Crystal	Symmetry	System	Theory	Net moment [μB per atom]	measured
AuNi2	I4/mmm	spins ferromagnetic	PBE	0.4	-
NiCo5Fe6	Cmmm	-	r2SCAN	2.3	-
hexagonal Gd2O3	P-3m1	-	PBEsol0	2.8	-
Co6Ir	Cmcm	-	PBEsol	1.5	-
MnPt2Se3	P-3m1	-	r2SCAN	0.8	-
FePtSb	P-62m	-	LAK	1.0	-
fcc nickel	-	-	r2SCAN	0.8	saturation moment per atom = 0.6 μB (bulk)
corundum-type vanadium sesquioxide	R-3c	-	r2SCAN	0.8	-
strontium copper tungstate (Sr2CuWO6)	Fm-3m	at 2 gigapascals	PBE	0.1	-
B2 FeCo	-	-	PW91	2.3	saturation moment per atom = 2.42 μB (magnetization)
TiReSe4	P-6m2	on the lattice of WReSe4	vdW-DF-cx	0.0	-
nickel orthosilicate (Ni2SiO4)	Fd-3m	FM state	LDA (VWN)	0.6	-
MnSe	R-3m	-2% biaxial strain in the (11-20) plane	HSEsol	0.0	-
NiCrSe2	P-3m1	at 2.5 gigapascals	r2SCAN	0.5	-
Na2CoO2	C2/c	-	PBE+U	0.2	-
NiPt2Fe	P4/mmm	+2.25% shear, axes [100] and [001]	revPBE	1.2	-
3C-barium ruthenate	-	-	PBEsol	0.2	saturation moment per atom = 0.16 μB (3C cubic perovskite)
V2WNbO8	Cmm2	-	PBEsol	0.2	-
cubic spinel manganese(II,III) oxide	-	-	PBEsol	0.4	Mn3O4 (I41/amd): saturation moment per atom = 0.267 μB (in a field of 10 kOe)
NiPtMnFe3	P3m1	-	LDA	1.6	-
CuCoPtNi	Pmmm	-	rev-vdW-DF2	0.7	-
SrEuSeTe	R3m	uniaxially strained by -1.5% along [0001]	PBE	1.7	-
Mn2Sr3O5Br2	I4/mmm	-	LDA	0.7	-
vanadium(III) oxychloride (VOCl)	-	sheet, both in-plane lattice constants changed by -2%	vdW-DF-C09	0.7	-
AlMn3Co4	Im-3m	-	PBE	1.5	-
MnMgTe2	P-4m2	-	HSE06	0.0	-
ZrRuN2	P4/mmm	on the lattice of ZrCrN2	PBE	0.1	-
AgFeSi2	Pmn2_1	at 6 gigapascals	PBEsol	0.2	-
NdSH	P4/nmm	-	HSE06	1.0	-
Fe2IrPd	P4/mmm	-	revPBE	0.0	-
WFe	Cmmm	+2% uniaxial strain along [001]	WC	0.0	-
Co2Ir2Ru	I4/mmm	-	PBEsol	0.6	-